Simulation summary

crystal	space group	functional	remark	V/N [Å^3/atom]	experimental value
orthorhombic Pt2 Sc1 Si1	Cmcm, orthorhombic	GGA-PBEsol	-	15.6	-
orthorhombic In3 Li2 Na1 Nb3 Rh3	Imm2, orthorhombic	SevenNet-l3i5 (machine-learned potential)	-	16.7	-
Zn2Si2AsP3	C2	mBEEF	doubtful: the cell isn't fully relaxed	19.5	-
SrI2	Pbca	GGA-PBEsol	-	40.3	volume = 41.45 Å³/atom (diffraction)
rhombohedral In3 O14 Sc1 Si4	R-3m, rhombohedral	r²SCAN	-	9.5	-
orthorhombic Al6 Co1 Fe5	Cmmm, orthorhombic	PET-OMat-S (machine-learned potential)	-	11.8	-
orthorhombic Sb1 Sn1 Ti1	Fddd, orthorhombic	PET-OMAD-S (machine-learned potential)	-	21.1	volume = 21.56 Å³/atom (diffraction)
orthorhombic Mn5 Ni4 Pd4 Pt1	Amm2, orthorhombic	r²SCAN	not the ground state	13.8	-
monoclinic As6 B3 Ga1 In6 P4	C2, monoclinic	r²SCAN	-	21.9	-
orthorhombic ordered CsNa0.5Li0.5Te0.5Se0.5	I212121, orthorhombic	r²SCAN	-	35.2	-
monoclinic Ca5 Mg1 S6	C2/m, monoclinic	SevenNet-l3i5 (machine-learned potential)	-	22.5	-
orthorhombic ordered Hf0.25Zr0.5Ti0.25S2	C222, orthorhombic	GGA-PBEsol	-	22.0	-
Ti2IrGe2	P4/mnc	PET-MAD-S 1.6 (machine-learned potential)	-	15.4	-
hcp Au	P63/mmc	SevenNet-0 (machine-learned potential)	-	18.2	volume = 17.77 Å³/atom (diffraction)
tetragonal Ag1 B1 Se2	I-42d, tetragonal	r2SCAN+D3(BJ)-ATM	-	18.9	-
Ba2SiO4	P21/m	LDA	-	16.2	Ba2SiO4 (Pnma): volume = 15.84 Å³/atom (diffraction)